Benchmark for inverse perovskite Ba3SiO

Band gap: calculated: GGA-PBE 0.37 eV; HISS 0.80 eV; SG4 0.28 eV; GGA-PBEsol 0.22 eV; DD-r2SCANH with spin-orbit coupling 0.67 eV; r²SCAN 0.50 eV; HSE 0.67 eV; r2SCAN+rVV10 0.42 eV | measured: 0.62 eV (orthorhombic inverse perovskite, ceramic, 300 K, diffuse reflectance)
Lattice thermal conductivity at 300 K: calculated: Boltzmann equation in r2SCAN 1.38 W/(m K); Boltzmann equation in r2SCAN+rVV10 1.47 W/(m K); Slack's formula on r2SCAN+rVV10's elastic constants 1.9 W/(m K); r2SCAN+rVV10 1.5 W/(m K); Boltzmann equation in PET-MAD, on a structure that the potential relaxed and DFT didn't, by the Boltzmann equation in a learned potential 1.29 W/(m K) | measured: 1 W/(m K) (thermal conductivity, polycrystal, 87% dense, 300 K, less the electrons' part, laser flash)